[r²SCAN] (310) epsilon-Ti2N surface: workfunction = 4.1 eV
[Ziman's formula (on r2SCAN's electron-phonon coupling, with PBEsol's spin-orbit correction)] orthorhombic Li2Pd3Au7 [Fmmm]: temperature coefficient of the phonon-limited resistivity at room temperature (r2SCAN, with any spin-orbit correction) = 0.350 % per K
[r²SCAN] (111) orthorhombic Tl3AsSe4 surface [Pnma]: surface formation energy = 0.1 J/m2
[r²SCAN] Zr6P2O [C2/m]: density = 6.49 g/cc, E_compound − E_competing phases = 24 meV atom⁻¹, atomisation energy per atom = 6.30 eV atom⁻¹, N(E_F) = 0.53 per eV per atom
[r²SCAN] orthorhombic black P: density = 2.48 g/cc, E_compound − E_competing phases = 20 meV atom⁻¹, atomisation energy per atom = 3.39 eV atom⁻¹; vs expt.: density = 2.69 g/cm³ (orthorhombic black), cohesive energy = 3.43 eV per atom (black phosphorus)
[strained cells' levels (r2SCAN, without spin-orbit coupling)] monoclinic Ag2MgSiSe3S [Cm]: CBM deformation potential E_def = 4.6 eV
[r2SCAN, for the best-conducting or the mean polarisation] TiTe5 [Cmcm] (remark: above a zero of ε1 at 0.26 eV that is too damped to count): lowest plasmon energy (best-conducting or mean polarization) = 17.19 eV
[HSE06] tetragonal Ag2MgSnS4 [P-42m]: calculated minimum direct band gap = 1.59 eV
[HSE06, on the structure from r2SCAN+U, of the electrons alone, at long wavelengths] monoclinic KGdCuO3 [C2/m]: n = 1.989, optical anisotropy Δn = 0.365
[r2SCAN+rVV10] orthorhombic Sr2SnBi2 [Cmc21]: bulk modulus B = 32 GPa
[r²SCAN] DyFe5B2 [Immm], (130) surface: surface formation energy = 2.5 J/m2
[r²SCAN] tetragonal YSi2: volume per atom = 19 Å3/atom; vs expt.: YSi2 (P6/mmm): volume = 17.71 Å³/atom (diffraction)
[r²SCAN] trigonal Sm3Mg2In [P-3m1]: density = 6.03 g/cc, E_compound − E_competing phases = 4 meV atom⁻¹, N(E_F) = 1.05 per eV per atom
[r2SCAN+rVV10] tetragonal ordered ZnTe0.2Se0.8 [I-4]: density = 5.45 g/cc, E_compound − E_competing phases = 10 meV atom⁻¹, atomisation energy per atom = 2.93 eV atom⁻¹
[PBEsol] hexagonal Nb4AlC2 [P63/mmc]: volume per atom = 14 Å3/atom
[r²SCAN] tetragonal Sr2CoScAsO3 [P4/nmm]: G = 58 GPa, Young modulus = 145 GPa
[Boltzmann equation in r2SCAN+D4] tetradymite-type Bi2Te2Se: Wigner coherence term as a fraction of the total lattice thermal conductivity at room temperature (r2SCAN, Boltzmann transport) = 6.00 %, average lattice thermal conductivity at room temperature from the Boltzmann transport equation with r2SCAN = 1.81 W m⁻¹ K⁻¹, average phonon linewidth-to-frequency ratio at room temperature from the Boltzmann transport equation with r2SCAN = 3.50 %, worst-direction phonon thermal conductivity k_ph at room temperature (Boltzmann transport, r2SCAN) = 0.65 W m⁻¹ K⁻¹, κ_L,max/κ_L,min at room temperature (r2SCAN, BTE) = 3.65; vs expt.: thermal conductivity = 0.013 W/(cm K) (300 K, lattice part, n-type)
[r2SCAN+U] Mg3Fe4V6O24 [P1]: net spin moment = 0.0 μB per atom
[r2SCAN+rVV10] monoclinic Na2ZnSnO4 [Pc]: volume per atom = 14 Å3/atom
[r2SCAN+rVV10] antifluorite Be2C: calculated band-gap energy = 1.5 eV
[r²SCAN] Hf2CS MAX phase [P63/mmc]: r2SCAN plasma frequency = 3.41 eV, electrical resistivity of a square nanowire 8 nm wide at room temperature (r2SCAN) = 35.5 uOhm cm, phonon-limited resistivity at 77 K from the Ziman formula (r2SCAN) = 1.67 uOhm cm, Drude relaxation time at room temperature (r2SCAN) = 29.6 fs, temperature coefficient of the phonon-limited resistivity at room temperature = 0.418 % per K, ratio of the largest to the smallest principal resistivity calculated with r2SCAN = 2.04
[r²SCAN] (11-22) EuGe2-type CaSi2 surface: surface formation energy = 0.8 J/m2
[r²SCAN] Sr3Ag4Ga4 [Immm], (100) surface: surface formation energy = 0.8 J/m2
[Boltzmann equation in r2SCAN] orthorhombic Mg2TeO5 [Cmcm], temperature: 300: directionally averaged lattice contribution to the thermal conductivity at room temperature (DFT, r2SCAN) = 7.04 W m⁻¹ K⁻¹, worst-direction phonon thermal conductivity k_ph at room temperature (Boltzmann transport, r2SCAN) = 5.78 W m⁻¹ K⁻¹, κ_L,max/κ_L,min at room temperature (r2SCAN, BTE) = 1.34, average phonon linewidth-to-frequency ratio at room temperature from the Boltzmann transport equation with r2SCAN = 3.32 %, Wigner coherence term as a fraction of the total lattice thermal conductivity at room temperature (r2SCAN, Boltzmann transport) = 7.65 %
[r²SCAN] (105) tetragonal Ta5W2 surface [I4/mmm]: surface formation energy = 3.0 J/m2
[r2SCAN, for the best-conducting or the mean polarisation] tetragonal CaFe2Si2 [I4/mmm] (remark: above a zero of ε1 at 0.31 eV that is too damped to count): lowest plasmon energy (best-conducting or mean polarization) = 16.81 eV
[r²SCAN] cubic LaAu4Sn12 [Im-3]: volume per atom = 26 Å3/atom
[r2SCAN+U] triclinic V2Si2O7 [P-1] (remark: without LO-TO splitting): top zone-centre optical mode = 1223 1/cm
[HSE06] matlockite (PbClF) [P4/nmm]: calculated minimum direct band gap = 4.57 eV; vs expt.: optical gap = 4.59 eV (single crystal, transmission edge)
[HSE06] tetragonal LiGaPo2 [I-42d]: calculated minimum direct band gap = 1.39 eV
[Boltzmann equation in PET-MAD, on a structure that the potential relaxed and DFT didn't] cubic Sc3AsTe3 [I4132], temperature: 300, grain: 20 (remark: without scattering by electrons): lattice thermal conductivity κ_b at room temperature from BTE calculations with an ML potential = 3.31 W m⁻¹ K⁻¹, lattice contribution to the c-axis thermal conductivity at room temperature from Boltzmann transport theory with a machine learning potential (MLP) = 3.31 W m⁻¹ K⁻¹, orientationally averaged lattice thermal conductivity κ_lat with grain-boundary scattering (d = 20 nm, T = 300 K, ML potential, BTE) = 1.08 W m⁻¹ K⁻¹
[r2SCAN+rVV10] β-CdC2O4: net spin moment = 0.0 μB per atom